Computed values

At the DFT (LDA) level, C2 Ge1 Sn3 (#156) shows an electronic DOS in a window of about ±0.4 eV centered on the Fermi energy of 0.194 states/eV per atom.
At the rSCAN level, substitutional arsenic on the sulfur site (site 1 of 3) in Cd4 S3 Se2 Zn1 (#8) (1/9 substitution) (remark: doubtful: the moment doesn't fit the electron count, so bands are partly filled on this k-mesh) shows a net spin magnetization integrated over the cell of 0.555 Bohr magnetons and a maximum local spin moment of 0.125 Bohr magnetons.
According to MACE-MPA-0+D3(BJ) (machine-learned potential), As2 In5 P2 Sb1 (#119) has a G_VRH of 21.35 GPa, a modulus of elasticity (Hill average) of 57.25 GPa, a single-crystal elastic constant C11 of 93.97 GPa, a single-crystal elastic constant C12 of 34.62 GPa, a single-crystal elastic constant C13 of 51.30 GPa and a single-crystal elastic constant C33 of 76.17 GPa.
According to LAK, substitutional oxygen on the nitrogen site (next to 3 Ge) in Ge3 N8 Si3 (#174) (1/16 substitution) (remark: doubtful: it includes the strain energy of another functional's geometry) has a substitution energy E_sub of 0.09 eV.
At the GFN1-xTB (tight binding) level, substitutional boron on the carbon site (site 2 of 2) in C1 Ge1 Si2 (#156) (with 12.5% boron) shows an electronic DOS in a window of about ±0.4 eV centered on the Fermi energy of 0.089 states/eV per atom.
At the revPBE level, substitutional boron on the carbon site (site 5 of 5) in C5 Si3 Ta2 (#156) (with 20% boron) (remark: doubtful) shows an electronic DOS in a window of about ±0.4 eV centered on the Fermi energy of 0.288 states/eV per atom.
According to PBE+D3(BJ), substitutional gallium on the silicon site in Ge1 N6 Si2 Zn3 (#157) (1/6 substitution) (remark: doubtful) has a net spin magnetization integrated over the cell of 0.034 Bohr magnetons and a maximum local spin moment of 0.007 Bohr magnetons.
At the DFT-PBE level, the (101) surface of RhPb2 (I4/mcm) (4.5 Å film) shows a specific surface energy of 0.58 J/m2.
According to HSE06@PBE, As2 Ba1 Ca2(100) (#36) (d_slab = 4.6 Å) has a theoretical energy gap of 1.27 eV.
At the PBE0@PBE level, Ge1 O4 Si1(010) (#7) (d_slab = 15.3 Å) shows an electron affinity (EA) of 4.22 eV.
According to DFT-PBE, Pt1 Sn4(001) (#68) (d_slab = 6.5 Å) has an average nearest-neighbour interatomic distance of 2.681 Å, a slab thickness between the outermost nuclei of 5.114 Å and a separation of the closest pair of atoms of 2.655 Å.
At the DFT-PBE level, In1 O7 Sc1 Si2 (#5) shows a bulk modulus of 153 GPa.
According to DFT (LDA), Al1 Ga1 Hg1 O4 (#160) has an electron effective mass of 0.20 mₑ.
At the DFT-PBE level, Ge1 Si1 Sn2 (#156) shows an electronic DOS in a window of about ±0.2 eV centered on the Fermi energy of 0.244 states/eV per atom, a G_VRH of 21.82 GPa, a modulus of elasticity (Hill average) of 56.65 GPa, a single-crystal elastic constant C11 of 69.71 GPa, a single-crystal elastic constant C12 of 34.46 GPa and a single-crystal elastic constant C13 of 28.43 GPa.
At the DFT (LDA) level, a nanosheet of lead dibromide (#64) (2-layer) shows a cleaving energy of 0.15 J/m2.
According to DFT-PBEsol, the (10-10) surface of PbSi5C6 (P31m) (14.4 Å film) (remark: doubtful: it includes the strain energy of another functional's geometry) has a specific surface energy of 2.54 J/m2.
At the PET-MAD-S 1.6 (machine-learned potential) level, substitutional vanadium on the tungsten site in C11b tungsten disilicide (+2% (001) epitaxial strain, dopant fraction 1/9) shows a substitution energy E_sub of -0.31 eV.
According to DFT-r2SCAN, a (10-11)-oriented slab of nickel subsulphide (thickness: approx. 8 Å) has a vacuum work function of 4.67 eV.
According to DFT-PBE, Cu2 N2 Sr1(110) (#10) (d_slab = 5.0 Å) has a vacuum work function of 2.60 eV.
According to DFT-PBE, Ga1 In2 N3(11-20) (#156) (d_slab = 6.8 Å) has an ionisation energy of 5.31 eV.
At the HSE06@PBE level, a nanosheet of S3 Se5 Sn4 (#8) (1-layer) (remark: doubtful) shows an electron affinity (EA) of 5.04 eV.
According to DFT-PBE, the neutral oxygen self-interstitial in Cu1 In2 O4 (#227) (cell size N_atoms = 28) (remark: doubtful) has an electronic DOS in a window of about ±0.4 eV centered on the Fermi energy of 0.386 states/eV per atom and a spin polarization near EF of -54.60 %.
According to DFT-HSE06, ScZnInO4 (R3m) has a theoretical energy gap of 3.49 eV.
According to HSEsol, a nanosheet of Cd1 Cl4 Ni1 (#12) (2-layer) has a theoretical energy gap of 4.21 eV.
According to DFT-PBEsol, the neutral zirconium self-interstitial in C1 N1 Zr3 (#155) (30-site supercell, all Δμ = 0 relative to the elemental phases) has a formation energy of 5.52 eV.
According to DFT-PBE, rubidium hexafluorostannate(11-20) (#164) (d_slab = 9.3 Å) has an electron affinity (EA) of 3.21 eV.
According to DFT-PBE, a nanosheet of 3R-niobium diselenide (2-layer) has an electronic DOS in a window of about ±0.2 eV centered on the Fermi energy of 0.868 states/eV per atom.
At the DFT-HSE06 level, a nanosheet of boron nitride (#187) (1-layer) shows a theoretical minimum direct band gap of 6.062 eV. When BN (hexagonal (layered), P63/mmc) is measured, the smallest direct gap is 6.42 eV (film, 300 K, photocurrent excitation spectroscopy).
According to DFT-PBE, Ge5 S2 Te3(010) (#8) (d_slab = 8.0 Å) (remark: doubtful: it includes the strain energy of another functional's geometry) has a specific surface energy of 0.17 J/m2.
According to DFT-PBE, a neutral interstitial oxygen atom in C2 Ta1 Zr1 (#123) (in-plane strain: -1.6% biaxial, plane: (001), cell size: 32 atoms, μi = μi(pure element)) has a formation energy of 1.93 eV.
According to SevenNet-l3i5+D3(BJ) (machine-learned potential), Al1 Ga3 Sb4 (#8) has a G_VRH of 16.49 GPa, a modulus of elasticity (Hill average) of 43.98 GPa, a Poisson's ratio (Voigt–Reuss–Hill average) of 0.333, a Vickers hardness (empirical model) of 2.491 GPa, an aggregate compressional wave velocity VP of 3.511 km/s and a S-wave velocity of the polycrystalline material of 1.756 km/s.
At the PET-OMat-S (machine-learned potential) level, a neutral Si vacancy in LaZn3Si2 (P6/mmm) (36-atom cell, from the pure elements) shows a formation energy of -0.37 eV.